Computed values

Q: What does HSE give for wurtzite CdTe (P63mc) (+1.5% shear strain between [0001] and [11-20])?
A: The computed VBM–CBM gap is 1.53 eV.
Experimentally, CdTe (P63mc) has a band gap of 1.47 eV (film, UV-Vis absorption).